DFT results

According to DFT (r2SCAN), ordered Sn₀.₁₂₅Ge₀.₆₂₅Si₀.₂₅ (space group P3m1) has an electronic density of states near the Fermi level (within about 0.2 eV) of 0.042 states/eV per atom. According to r2SCAN+SOC, Lu2HfC2 (space group Immm) has an average volume per atom of 16.7 Å³ per atom. As measured, Y2Si2O7 (C2/m) has a shear modulus of 65 GPa, a Young's modulus of 188 GPa (beta (type C), ceramic, 300 K, nanoindentation) and a Poisson's ratio of 0.32. At the DFT-PBEsol level, beta-Y₂Si₂O₇ (space group C2/m) shows a G_H of 59.50 GPa, a VRH Young's modulus of 157.0 GPa, a Poisson's ratio (Voigt–Reuss–Hill average) of 0.319, a polycrystalline longitudinal sound velocity of 7.457 km/s, a shear sound speed (polycrystalline) of 3.842 km/s and an elastic Debye temperature θ_D of 545.3 K. According to hybrid DFT (HSE06), Mg3Pd4Al2 (space group P-3m1) (remark: doubtful: it includes the strain energy of another functional's geometry) has a ΔH_f of -0.86 eV per atom. According to DFT (r2SCAN), WMoLiCs₃O₈ (space group P3m1) has a computed energy gap of 4.81 eV. At the DFT (LDA) level, the lutetium gallium telluride Lu₂GaTe (space group R-3m) shows an electronic density of states near the Fermi level (within about 0.2 eV) of 0.373 states/eV per atom and a mean magnitude of the group velocity on the Fermi surface of 5.743 10⁵ m/s. According to mBEEF, MgLaPt2Al2 (space group P-3m1) has an average volume per atom of 19.5 Å³ per atom. According to r2SCAN+SOC, the cesium rubidium gold bromide CsRb₂Au₃Br₆ (space group C2/m) has a ΔH_f of -1.11 eV per atom. According to GFN1-xTB (tight binding), Al4P2AsSb (space group P3m1) has an average volume per atom of 22.2 Å³ per atom. At the DFT-PBEsol level, MnBaSO (space group P2₁/m) shows a bulk elastic modulus of 65 GPa. At the DFT (LDA) level, the zirconium niobium carbide ZrNb₂C₂ (space group R-3m) (using the TaNb₂C₂ cell parameters) shows an electronic density of states near the Fermi level (within about 0.2 eV) of 0.305 states/eV per atom. As measured, VYO4 (I41/amd) has a refractive index of 2.1 (tetragonal, single crystal, average index) and a size of the birefringence of 0.23 (tetragonal, single crystal, at 589 nm). According to DFT (r2SCAN), wakefieldite (VYO₄) has a lowest Γ-point phonon frequency excluding acoustic modes (imaginary reported as negative) of 92.60 1/cm, a ⟨ε_∞⟩ of 3.963, a zero-frequency electronic refractive index (directional average) of 1.991 and a birefringence n_∥ − n_⊥ relative to the optic axis of 0.189. At the hybrid DFT (HSE06) level, Cd2AgZn (space group Pm) (remark: doubtful) shows a mean magnitude of the group velocity on the Fermi surface of 11.13 10⁵ m/s. At the DFT (r2SCAN) level, the gold copper indium selenide AuCuIn₂Se₄ (space group I-4) shows an average volume per atom of 26.1 Å³ per atom. According to DFT (r2SCAN), TiWSi₃C₅ (space group P3m1) (under uniaxial strain of -1.6% in the [11-20] direction) (remark: without LO-TO splitting) has a highest optical phonon frequency at Γ of 835 1/cm. Measurements on YSi (Cmcm) find a = 4.251, b = 10.526, c = 3.826 Å (on the paper's own axes). Measurements on unstrained YSi (Cmcm) find a density of 4.515 g/cm³ (X-ray). At the DFT (r2SCAN) level, CrB-type YSi (under uniaxial strain of +0.8% in the [100] direction) shows a lattice constant a of 4.321 Å, a unit-cell parameter b of 10.55 Å, a c-axis length of 3.829 Å, a D_calc of 4.452 g/cc, an average distance from each atom to its closest neighbor of 2.730 Å and a smallest first-neighbour distance of silicon of 2.494 Å. According to HISS, HfPd₂Cu intermetallic (space group I4/mmm) has an electronic density of states near the Fermi level (within about 0.2 eV) of 0.307 states/eV per atom and a mean magnitude of the group velocity on the Fermi surface of 6.681 10⁵ m/s. At the HSE06+D3 level, SbSeCl (space group P3m1) shows a computed energy gap of 1.55 eV. According to DFT (LDA), Pb₃SeTe₂ (space group Immm) (+2% (001) biaxial strain) has an energy difference ΔE with respect to the unstrained lattice of 7.614 meV atom⁻¹ and a mean in-plane normal stress in the tension-positive convention of 1.880 GPa. According to hybrid DFT (HSE06), TlNa₂SbSe₄ (space group I-42m) has a computed energy gap of 2.60 eV. According to DFT-PBEsol, the lanthanum bismuth gallium oxide LaBiGa₂O₆ (space group R3) has a conduction-band effective mass of 0.46 m_e. According to MACE-MPA-0 (machine-learned potential), the strontium iridium iron boride SrIrFeB₂ (space group I-4m2) has a lowest Γ-point phonon frequency excluding acoustic modes (imaginary reported as negative) of 87.29 1/cm. According to DFT (LDA), SiGe₄C (space group P3m1) (1.5 GPa) (remark: without LO-TO splitting) has a highest optical phonon frequency at Γ of 660 1/cm. At the SCAN level, HfPtCu₂ intermetallic (space group P4/mmm) shows a ΔH_f of -0.44 eV per atom. According to TM, Ti2WIn (space group P4/mmm) has a computed energy gap of 0.00 eV. At the r2SCAN+SOC level, Ir₂Ag intermetallic (space group I4/mmm) shows an average volume per atom of 15.3 Å³ per atom. According to DFT (r2SCAN), the calcium magnesium selenide CaMgSe₂ (space group P4/mmm) has a D_calc of 3.917 g/cc, an average distance from each atom to its closest neighbor of 2.866 Å, an average distance between Mg and its 6 nearest neighbours of 2.867 Å and an average distance between Ca and its 6 nearest neighbours of 2.867 Å. At the PET-OMAD-S (machine-learned potential) level, La₂Zn₃Al intermetallic (space group Cm) shows an average volume per atom of 20.7 Å³ per atom. According to DFT (r2SCAN), GeNbSi₂C₃Sn (space group Cm) has an average volume per atom of 15.3 Å³ per atom. According to DFT-PBEsol, the thallium tantalum fluoride TlTaF₆ (space group R-3) (remark: doubtful) has a hole effective mass (harmonic mean over directions) of 0.916 m_e. At the DFT-PBEsol level, the lanthanum rhodium antimonide La₂Rh₂Sb (space group Immm) shows a polycrystalline longitudinal sound velocity of 3.927 km/s, a shear sound speed (polycrystalline) of 1.697 km/s and an elastic Debye temperature θ_D of 202.2 K. According to DFT-PBEsol, MgSnTe2 (space group R-3m) (at 1.5 GPa) has an electronic density of states near the Fermi level (within about 0.2 eV) of 0.033 states/eV per atom.